With PBE0, we obtain for ordered MgSe0.5Te0.5 [P3m1] (+2.25% shear strain between [0001] and [1-100]) a calculated Eg (direct) of 3.275 eV.

Calculations on ZnTlAlSe3Te [P1] (-1% biaxial strain in the (001) plane) with TASK yield a calculated Eg (direct) of 1.286 eV.

Calculations on ScPb2NbO6 [Amm2] with evGW0@r2SCAN yield a calculated Eg (direct) of 4.296 eV. In experiments on ScPb2NbO6 (alloy, Pm-3m), the band gap is 3.2 eV (optical absorption edge).

With HSEsol, we obtain for ordered Mg0.25Zn0.75O [R3m] a calculated Eg (direct) of 2.710 eV. Experiment gives Mg0.25Zn0.75O (alloy, wurtzite, P63mc) a band gap of 3.8 eV (film, 300 K, optical absorption).

Calculations on RbAgH2Br4 [I222] with HSE06 hybrid DFT yield a calculated Eg (direct) of 4.432 eV.

Calculations on tetragonal lead(II) titanate (+3.6% shear strain between [100] and [001]) with GLLB-SC yield a calculated Eg (direct) of 3.986 eV.

Calculations on ordered Mg0.5Zn0.5S [I-42d] with DFT-LDA yield a calculated Eg (direct) of 2.737 eV.

Calculations on Pb3SnS3Se [R3m] with HISS (remark: doubtful: the cell may not be fully relaxed) yield a calculated Eg (direct) of 0.680 eV.

With HSE06 hybrid DFT, we obtain for CdSe [P42/mnm] (on the lattice of CdS) a calculated Eg (direct) of 2.027 eV. In experiments on unstrained CdSe (hexagonal, P63mc), the band gap is 1.74 eV.

Calculations on Sn3TeSe8 [R-3m] with HSE06+D3(BJ) (remark: doubtful: the gap is so narrow that the bands may be crossed or inverted) yield a calculated Eg (direct) of 0.984 eV.

Calculations on Fr2CaH4 [I4/mmm] with DFT (PBEsol) yield a calculated Eg (direct) of 2.444 eV.

With DD-r2SCANH, we obtain for 4H-SnS2 [P63mc] (+2% biaxial strain in the (0001) plane, other dimensions held) a calculated Eg (direct) of 2.628 eV. As measured, unstrained SnS2 (CdI2 type, P-3m1) has a smallest direct gap of 2.88 eV (single crystal, forbidden direct transitions, optical absorption).

Calculations on Sr2CAs2ClBr [Cm] with DFT-LDA yield a calculated Eg (direct) of 1.402 eV.

With DD-RSH-CAM, we obtain for ordered Cd0.875Zn0.125Se [P3m1] a calculated Eg (direct) of 1.989 eV.

With HSE06 hybrid DFT, we obtain for RbTaSCl4 [C2] (-1% biaxial strain in the (010) plane) a calculated Eg (direct) of 3.619 eV.

With DD-r2SCANH, we obtain for CuCd2GaSe4 [I-4] a calculated Eg (direct) of 1.251 eV.

Calculations on BiTeF [P3m1] (+0.8% uniaxial strain along [11-20]) with r2SCAN+D3(BJ)-ATM+SOC yield a calculated Eg (direct) of 0.507 eV.

With HSE06+D3(BJ), we obtain for tungsten sulfide tetrachloride (WSCl4) [P-1] (at 1 GPa) a calculated Eg (direct) of 2.675 eV.

With HSE06+D3(BJ), we obtain for ordered ScSi0.5Ge0.5Se3 [R3] (-4.5% biaxial strain in the (0001) plane, other dimensions held) a calculated Eg (direct) of 1.776 eV, a total energy per atom referenced to zero strain of 43.99 meV/atom and an average in-plane normal stress (+ tensile, − compressive) of -7.407 GPa.

With DFT-LDA, we obtain for zincblende zinc monoselenide [F-43m] (-0.5% uniaxial strain along [110]) a calculated Eg (direct) of 0.987 eV. Measurements on unstrained ZnSe (F-43m) find a band gap of 2.7 eV (bulk).

Calculations on ZrHf2SSe5 [P3m1] (-1.5% uniaxial strain along [11-20], other dimensions held) with HSE06 hybrid DFT yield a calculated Eg (direct) of 1.533 eV.

Calculations on cadmium diphosphide (CdP2) [Pna21] (+2.4% biaxial strain in the (001) plane, other dimensions held) with mBJ yield a calculated Eg (direct) of 2.341 eV. In the lab, unstrained CdP2 (P43212) shows a band gap of 2.06 eV (single crystal, 300 K).

With HSE06 hybrid DFT, we obtain for Ag4LiI5 [R-3m] (on the lattice of Na4LiI5) a calculated Eg (direct) of 2.423 eV.

With EV93, we obtain for burnt lime (CaO) [P63/mmc] a calculated Eg (direct) of 3.814 eV. In experiments on CaO (phase not stated), the smallest direct gap is 6.88 eV (2 K, at X).